DFT results

We ran DFT (LDA) on Mo3ReS5Se3 (Pm) and found that its density of states within about 0.4 eV of the Fermi level is 0.265 states/eV per atom. We ran r²SCAN+D4 on a nanosheet of ε-gallium monotelluride (number of layers: 1) and found that its electron affinity is 3.74 eV. When BiSbV2O8 (P422, No. 89) is calculated with DFT-PBEsol (remark: doubtful), the mean electronic relative permittivity is 11.18 and the long-wavelength refractive index (mean over directions) is 3.344. We ran DFT-PBE on Zn replacing Ga (Zn_{Ga}) (site 4 of 5) in indium gallium phosphide (In2Ga5P7) (R3m, No. 160) (dopant: Zn, 20%) and found that its computed widest gap near the Fermi level is 0.428 eV and its computed gap between filled and empty levels is 0.000 eV. When the (11-20) surface plane of wurtzite lithium chloride (5.9 Å thick film) is calculated with r²SCAN+D4 (remark: doubtful: it includes the strain energy of another functional's geometry), the surface energy is 0.29 J/m². We ran rSCAN on a neutral P vacancy (V_{P}) (site 5 of 6) in gallium aluminum phosphide (GaAl5P6) (Cm, No. 8) (36-atom host supercell) (remark: doubtful: the moment doesn't fit the electron count, so bands are partly filled on this k-mesh) and found that its net spin moment of the cell is 0.789 μB and its largest spin moment on one atom is 0.126 μB. We ran SevenNet-0 (machine-learned potential) on B-type Sc2O3 (C2/m) and found that its volume is 11.3 Å³ per atom. Experiment gives Sc2O3 (Ia-3) a volume of 11.96 Å³/atom (diffraction). When sodium platinum carbide (Na2PtC2) (P-3m1, No. 164) is calculated with DFT-r2SCAN, the volume is 18.0 Å³ per atom. We ran PET-OMat-S (machine-learned potential) on the (110) surface plane of lanthanum hexaboride (LaB6) (Pm-3m, No. 221) (8.8 Å thick film) and found that its surface energy is 2.44 J/m². We ran r²SCAN+rVV10 on a film with its surfaces parallel to the (100) planes of tin(IV) oxide (SnO2) (thickness: approx. 7 Å) and found that its electron affinity is 6.47 eV. We ran DFT-HSE06 on a film with its surfaces parallel to the (110) planes of strontium monotelluride (SrTe) (approx. thickness 9 Å, Ba instead of the outermost Sr) and found that its electron affinity is 2.12 eV. We ran DFT-PBE on a film with its surfaces parallel to the (100) planes of ordered Zr0.5Ti0.5Si (approximately 8 Å thick, indexed in the ordered unit cell, with Hf on the outermost Ti sites) and found that its work function is 3.54 eV. When a nanosheet of 3R-molybdenum(IV) telluride (R3m, No. 160) (thickness of 2 layers) is calculated with rev-vdW-DF2, the mean distance to the nearest neighbour is 2.730 Å, the height between the outermost atoms is 10.69 Å and the mean spacing of the layers is 7.060 Å. When magnesium cadmium mercury telluride (MgCdHgTe3) (C222, No. 21) is calculated with DFT-PBEsol, the formation energy is -0.44 eV per atom. When the (100) surface of epsilon-Ag3Sn (Pmmn) (7.3 Å film) is calculated with PET-MAD-S 1.6 (machine-learned potential), the surface energy is 0.72 J/m². We ran PBE+D3(BJ) on a nanosheet of ordered In0.5Ga0.5S0.5Se0.5 (Cm, No. 8) (number of layers: 1) and found that its computed smallest direct gap is 1.892 eV.